Calculated properties

cinnabar-type HgSe, ε_biax = +1% in the (0001) plane, all other strains zero by PBE+D3(BJ) -> total energy per atom referenced to zero strain 0.858 meV/atom, direction-averaged in-plane stress σip (positive for tension) 0.545 GPa
wurtzite InN by PET-MAD-S 1.6 (machine-learned potential) -> lowest optical phonon frequency at Γ (imaginary shown as negative) 87.63 1/cm
RuAl2 (I4/mmm), at 10 GPa by PET-OMat-S (machine-learned potential) (remark: without LO-TO splitting) -> maximum zone-center phonon frequency (no LO-TO splitting) 465 1/cm
CoCuSn2 (Pnnm) by DFT-PBE -> formation energy 0.0 eV per atom
C, sheet, +1.2% biaxial strain in its plane by DFT-PBE (remark: without LO-TO splitting) -> maximum zone-center phonon frequency (no LO-TO splitting) 1494 1/cm
C15 CaPd₂ (Fd3̄m), P = 1.5 GPa by DFT-r2SCAN -> density of electronic states g(E) within roughly 0.2 eV on either side of the Fermi level 0.504 states/eV per atom
ScInN2 (P4/mmm) by GW (G0W0@PBE) -> calculated bandgap energy 0.8 eV
Sc₂PCl₂I, 2D sheet, under an in-plane biaxial strain of +3% by HSEsol -> calculated bandgap energy 2.0 eV
K₅CuSe₃ (P6̄2m), -1.5% (0001) biaxial strain by DFT-PBEsol -> total energy per atom referenced to zero strain 2.831 meV/atom, direction-averaged in-plane stress σip (positive for tension) -0.855 GPa
Ca₃AsBi (Pm3̄m) by DFT-PBEsol -> a-axis lattice constant 5.449 angstrom, density 4.147 g/cm³, mean distance to the closest neighbouring atom 2.950 angstrom
ordered Ga₀.₂Al₀.₈As (Imm2), uniaxial strain ε = -0.5% along [001] by DFT (LDA) -> distance from Al to its farthest first-shell neighbor 2.443 angstrom, mean transverse strain ε_trans 0.167 %
NbWS₂Te₂, 2D sheet by DFT-r2SCAN (remark: doubtful) -> workfunction 5.7 eV
ordered In₀.₂Ga₀.₈As₀.₂Sb₀.₈ (R3m), +0.5% (112̄0) biaxial strain by DFT-PBE -> strain perpendicular to the (112̄0) plane -0.296 %
Co₂Pd (Immm), -3% (001) biaxial strain by MEAM (force field) (remark: doubtful: it relaxed to a cell whose proportions differ from the given one's by over 8%) -> average volume per atom 12 Å3/atom
Nb₂AuCuSi₄ (P4̄m2) by DFT-PBEsol -> average volume per atom 15 Å3/atom
Li2SiWO6 (P4/m) by DFT-PBEsol -> average volume per atom 9 Å3/atom
layered hexagonal AlN, P63/mmc starting geometry by DFT-PBE (remark: doubtful) -> lowest optical phonon frequency at Γ (imaginary shown as negative) 201.3 1/cm
La₂NiSnO₆ (P2₁/c), ε_biax = +1.5% in the (001) plane, all other strains zero by MACE-MPA-0 (machine-learned potential) -> total energy per atom referenced to zero strain 5.561 meV/atom, direction-averaged in-plane stress σip (positive for tension) 4.326 GPa
HfSnSe2S2, sheet, -0.8% uniaxial strain in its plane, at right angles to a shortest lattice vector by DFT-PBE (remark: doubtful) -> workfunction 6.0 eV
Sn2CO6 (C222) by DFT-PBE -> average volume per atom 17 Å3/atom
Y₃InC (Pm3̄m), -2.4% (110) biaxial strain by PET-OMat-S (machine-learned potential) -> lowest optical phonon frequency at Γ (imaginary shown as negative) 93.84 1/cm
Se (P3121), -1.6% biaxial strain in the (0001) plane by SevenNet-l3i5+D3(BJ) (machine-learned potential) -> average volume per atom 25 Å3/atom [experiment: unstrained Se (P3121): volume 26.10 Å³/atom (diffraction)]
Be (P6₃/mmc), +0.8% (0001) biaxial strain by DFT-PBEsol (remark: without LO-TO splitting) -> maximum zone-center phonon frequency (no LO-TO splitting) 699 1/cm
Na2Hf3Cl8 (R3m), +4.5% biaxial strain in the (11-20) plane by DFT-r2SCAN (remark: doubtful) -> hole effective mass mh* harmonically averaged over directions 2.063 m_e, total energy per atom referenced to zero strain 17.74 meV/atom